DFT results

r²SCAN predicts that PaVB4 (Pbam, #55) has a formation enthalpy of -0.8 eV atom⁻¹.
r²SCAN predicts that Sr5Sn3 (I4/mcm) has a formation enthalpy of -0.8 eV atom⁻¹.
an optimally tuned hybrid (PBE-based, with a spin-orbit correction) gives Na3Sr3GaP4 (P63mc) a calculated smallest vertical gap minus fundamental gap at the optimally tuned hybrid level of 0.00 eV.
r²SCAN+U predicts that TlFeO3 (Pnma, #62) has a total magnetic moment per atom of 0.0 μ_B/atom.
r²SCAN gives Zn2SnSiP4 (I-4) (element: Sn) a span of ¹¹⁹Sn chemical isomer shifts among the tin sites of 0.00 mm/s and a ΔE_Q(¹¹⁹Sn) of 0.10 mm/s.
r²SCANh gives Sc15W16MoN48 (P1, #1) a calculated band gap of 1.1 eV.
r²SCAN predicts that LiGeAsTe (Pca2_1, #29) has a formation enthalpy of -0.4 eV atom⁻¹.
r²SCAN gives Y2Ge3 (P-1, #2) a formation enthalpy of -0.8 eV atom⁻¹.
r²SCAN gives the (116) facet of V2Ru (I4/mmm, #139) a γ_surf of 3.2 J/m2.
r²SCAN+rVV10 gives the (20-1) surface of Cu2CdIn2Se5 (Cm) a γ_surf of 0.6 J/m2.
r²SCAN+rVV10 predicts that the (101) facet of TaNiB2 (Pnma, #62) (spin-unpolarized) has a γ_surf of 3.5 J/m2.
r²SCAN gives the (13-1) facet of LiSnTe2 (C2/c, #15) a γ_surf of 0.3 J/m2.
r²SCAN+U gives Sr3Fe2O5 (Immm, #71) a maximum local magnetic moment of 3.37 μ_B, a magnetization of 0.00 T and a magnetic energy difference ΔE = E_other − E_FM (lowest-energy other order) of -105 meV per magnetic atom. Experimentally, it has an ordered moment of 2.76 μB (for Fe, 1.4 K, neutron powder diffraction).
r²SCAN+rVV10 gives a neutral Se monovacancy in Ga3AsTe2Se (Cm, #8) (Se-rich growth conditions) a ΔE_f of 1.9 eV.
r²SCAN+rVV10 predicts that MgB (R-3m, #166) has an elongation ratio of the Wulff shape of 1, an equilibrium crystal shape (ECS) flatness of 1.48, a Wulff area fraction of the main facet family of 31 %, an area-weighted mean surface energy from the Wulff construction of 1.46 J/m2, a formation energy of a 5-nanometer particle of 0.022 eV atom⁻¹ and a sphericity of the equilibrium crystal shape of 0.93.
r²SCAN gives Co15Ga16 (Fm-3m, #225) a density ρ of 8.99 g/cm^3, a cohesive energy of the solid of 3.94 eV atom⁻¹ and a Fermi-level density of states of 0.232 per eV per atom.
r²SCAN predicts that the (001) surface of ThCr2Ge2C (P4/mmm) has a workfunction of 2.6 eV.
r²SCAN gives Ca2RuGe2 (C2/m, #12) a volume per atom of 22 Å^3/atom.
RPBE predicts that the (100) surface of Sc2W3O12 (Pbcn) has a hydrogen adsorption energy calculated with the RPBE functional of 1.29 eV.
r²SCAN+rVV10 predicts that K2Te3 (Pnma, #62) has a density ρ of 4.16 g/cm^3, an energy relative to competing phases of -29 meV atom⁻¹ and a cohesive energy of the solid of 2.73 eV atom⁻¹.
r²SCAN predicts that dolomite-type MgSn(BO3)2 has a volume per atom of 10 Å^3/atom. When it is measured, the volume is 9.55 Å³/atom (diffraction).
HSE gives KTP-type KSnO(AsO4) a total magnetic moment per atom of 0.0 μ_B/atom.
the study of doping limits (r²SCAN, against HSE06's band edges) predicts that AgCuS (Cmcm, #63) has a depth of the n-type pinning level below the bottom of the conduction band of 0.57 eV.
r²SCAN predicts that the (110) facet of Ta5Nb3 (P4/mmm, #123) has a γ_surf of 2.4 J/m2.
r²SCAN predicts that MgGe(BO3)2 (R-3, #148) has a density ρ of 4.10 g/cm^3, an energy relative to competing phases of -5 meV atom⁻¹ and a cohesive energy of the solid of 5.95 eV atom⁻¹.
r²SCAN predicts that CaLa2O2 (I4/mmm, #139) has a total magnetic moment per atom of 0.2 μ_B/atom.
r²SCAN gives Cu2HgSiTe3S (Cm, #8) a bulk modulus B_0 of 55 GPa.
r²SCAN gives AgCuHgSiS4 (I-4) a volume per atom of 21 Å^3/atom.
r²SCAN predicts that the (10-11) facet of CaNiAl9 (P6_3/mmc, #194) (spin-unpolarized) has a γ_surf of 0.9 J/m2.
G0W0 from r²SCAN, before the exciton predicts that clinopyroxene CaZnGe2O6 (C2/c) has a calculated E_g (G0W0, no excitonic correction) of 5.39 eV.
r²SCAN with independent particles and HSE06's gap, at long wavelengths gives BaYCuS3 (Cmcm, #63) (gap: HSE06, wavelength: 589, thickness: 500) a static refractive index in the independent-particle approximation of 2.40 and a zero-frequency birefringence at the independent-particle level of 0.074.
the study of a defect (r²SCAN+rVV10, along one configuration coordinate) gives a substitutional Au impurity at the Hg site in cinnabar (HgS) (P3_221, #154) a full width at half maximum of the defect emission at room temperature of 0.42 eV and a Huang–Rhys parameter S of the defect center of 35.1.